First-principles data

crystal; symmetry; system; method; volume per atom [Å³/atom]; measured
Sc3Rb3Te4Se2; C2/m, no. 12; -; PBEsol; 30.8; -
wurtzite GaP; P63mc; -; r2SCAN+D3(BJ); 20.0; GaP (F-43m): volume 20.24 Å³/atom (diffraction)
RbLi2YCl6; R-3; -; SG4; 28.9; -
ZnNaRbO2; I4mm, no. 107; -; PBEsol; 19.5; -
ordered Hf0.75Zr0.25GeSb; I4mm, no. 107; under an applied pressure of 4 GPa; AM05; 19.8; -
ordered Hf0.6Zr0.4S0.2Se1.8; P3m1, no. 156; -; LDA; 23.2; -
WRuP2; P6_3/mmc, no. 194; -; LDA; 13.9; -
NiPt3Mn4; P4/mmm, no. 123; -; HSE06; 14.7; -
ScLi2O6Cl; R-3, no. 148; -; PBEsol; 9.1; -
Au3Ta; P4/nmm, no. 129; -; HSE06; 17.6; -
InHgCuS3; P1, no. 1; -; r2SCAN; 22.8; -
ordered In1.5Ga0.5NAs; P3m1, no. 156; -; PET-MAD-S 1.6 (machine-learned potential); 20.1; -
B2 nickel monoaluminide; -; -; MEAM (force field); 11.9; volume 11.96 Å³/atom (diffraction)
K2InScS4; P-3m1; -; vdW-DF-cx; 23.2; -
LaAgAuSi2; F222; -; PBEsol; 19.0; -
CuTi2Ge; P4/mmm, no. 123; -; optPBE-vdW; 15.1; -